Calculated properties

crystal, space group, case, measured, method, remark, E_form [eV per atom]
Lu4ScGaAl2O12, R3, -, -, DFT-PBE, doubtful: it includes the strain energy of another functional's geometry, -3.1
ordered Mg0.25Cd0.75O, Pm-3m, -, -, revTPSS, doubtful: it includes the strain energy of another functional's geometry, -1.4
ordered Ge0.5Sn0.5O2, C2, -, -, SevenNet-0 (machine-learned potential), -, -1.5
palladium(II) bromide (PdBr2), R-3m, "free-standing 2D crystal, number of layers: 1", -, DFT (LDA), doubtful: it includes the strain energy of another functional's geometry, -0.4
ordered In0.5Al0.25Ga0.25Se0.5Te0.5, Pm, -, -, DFT (LDA), doubtful: it includes the strain energy of another functional's geometry, -0.4
Cd6Te2S3Se, Cm, -, -, DFT-PBE, doubtful: it includes the strain energy of another functional's geometry, -0.6
ordered Ge0.125Si0.875, Pm, -, -, DFT-PBE, -, 0.0
Cd2MgZnTe4, I-4, -, -, revPBE+D3(BJ), -, -0.4
ordered Hf0.75Zr0.25SiSe, I4mm, -, -, DFT-PBE, doubtful: it includes the strain energy of another functional's geometry, -1.1
CuPt-ordered InGaP2, R3m, -, -, DFT (LDA), doubtful: it includes the strain energy of another functional's geometry, -0.3
Fe2SbAsS2, P-1, -, -, MACE-MPA-0 (machine-learned potential), -, -0.4
TaMo3Ge4Si4, I4mm, -, -, MACE-MPA-0 (machine-learned potential), -, -0.3
Fe3Au5, P2/m, -, -, PET-OMat-S (machine-learned potential), -, 0.2
TiCrH, Amm2, -, -, DFT-PBEsol, doubtful: it includes the strain energy of another functional's geometry, -0.1
HfTi2N3, P2/m, -, -, DFT-PBEsol, -, -1.9
ordered AuBr0.75Cl0.25, Imm2, -, -, r2SCAN+D3(BJ), doubtful: it includes the strain energy of another functional's geometry, -0.2
Ge2SbGaTeSe4, P3m1, -, -, DFT (LDA), doubtful: it includes the strain energy of another functional's geometry, -0.2
BiSbTe3, P2/m, -, -, PBE+D3, doubtful: it includes the strain energy of another functional's geometry, -0.2
SrSiN2, P21/c, -, -, PET-OMat-S+D3(BJ) (machine-learned potential), -, -1.4
ordered Al0.5Ga0.5P0.5As0.5, I2_12_12_1, -, -, DFT (LDA), -, -0.5
SnC3Si12, P3m1, -, -, DFT-PBE, -, 0.3
ordered BiBr1.5I1.5, Cm, "free-standing 2D crystal, number of layers: 1", -, DFT-PBE, doubtful: it includes the strain energy of another functional's geometry, -0.8
TiMoSi, Ima2, -, -, DFT-PBE, -, -0.6
B2 iron monoaluminide, -, -, formation enthalpy = -50 kJ/mol (thermochemical measurement), PW91, doubtful: it includes the strain energy of another functional's geometry, -0.3
TiIrSi, Pnma, -, -, PET-MAD-S 1.6 (machine-learned potential), -, -1.1
ordered Ga1.5Al0.5AsN, Pm, -, -, DFT-PBEsol, -, -0.4
ordered CdS0.75Te0.25, Pmm2, -, -, DFT (LDA), -, -0.6
LiH, Fm-3m, -, "formation enthalpy = -21.34 kcal/mol, or -0.4627 eV/atom (298 K, reaction calorimetry with water)", DFT-PBE, -, -0.4
Hf3ZrSeS7, -, sheet, -, DFT-r2SCAN, -, -1.8
Ga2AlAs3, Cmc2_1, -, -, DFT (LDA), doubtful: it includes the strain energy of another functional's geometry, -0.4
ordered Ga0.5Al0.5P0.5Sb0.5, R3m, -, -, SevenNet-0 (machine-learned potential), -, -0.3
Ga4PAs3, R3m, -, -, SevenNet-l3i5 (machine-learned potential), -, -0.4